{"formula": "Ga3AlN4", "sg": "P3m1", "case": "+1.2% biaxial strain in the (0001) plane", "xc": "hybrid DFT (HSE06)", "theoretical smallest direct gap [eV]": 3.556, "experiment": "Ga3AlN4 (alloy, P63mc): band gap = 3.95 eV (film, 106 nm, 300 K, spectroscopic ellipsometry)"}